First-principles data

| Crystal | Case | experiment | Theory | Total magnetic moment per atom [μ_B/atom] |
|---|---|---|---|---|
| tetrataenite (NiFe) | P4/mmm starting geometry | NiFe (alloy, Fm-3m): saturation moment per atom 1.64 μB (magnetic induction) | DFT-PBEsol | 1.58 |